Simulation summary

Crystal  Symmetry  Case  Theory  Remark  E_f [eV per atom]  experiment
Pt5Ag3  Amm2  -  DFT-r2SCAN  -  -0.04  -
Ta4AlSi  I422  -  WC  doubtful: it includes the strain energy of another functional's geometry  -0.37  -
hexagonal Gd2O2S  P-3m1  -  DFT-HSE06  doubtful: it includes the strain energy of another functional's geometry  -3.27  formation enthalpy -1744 kJ/mol, or -3.615 eV/atom (powder, average of compiled experimental values)
SrHfPt  P4/nmm  -  DFT (LDA)  doubtful: it includes the strain energy of another functional's geometry  -0.74  -
LaRhNiAl2  P4/nmm  -  r2SCAN+rVV10  -  -0.73  -
In6PSb5  C2  -  DFT-r2SCAN  -  -0.25  -
Sr5Au4Ge  P4/mmm  -  DFT-r2SCAN  -  -0.72  -
ordered Mg0.5Cd0.5S  Cm  -  MACE-MPA-0+D3(BJ) (machine-learned potential)  -  -1.09  -
Ba2CdAsBi  Cmc2_1  -  DFT (LDA)  doubtful: it includes the strain energy of another functional's geometry  -0.95  -
Na3CoO2  P4_2/mnm  -  DFT-HSE06  -  -1.27  -
CoPtIr2Ge2Si6  Pm  -  DFT-PBEsol  -  -0.46  -
Cu2SnBr6  R-3  sheet, 1 layer  PET-OMAD-S+D3(BJ) (machine-learned potential)  -  -0.57  -
Cs4CrSeS3  Cm  -  PET-OMat-S (machine-learned potential)  -  -1.02  -
BaCuSe2  P4/nmm  -  DFT-PBEsol  -  -1.15  -
CrN2  P-6m2  -  r2SCAN+rVV10  doubtful: it includes the strain energy of another functional's geometry  -0.41  -
CaNiGa2  Cmcm  -  r2SCAN+rVV10  -  -0.53  -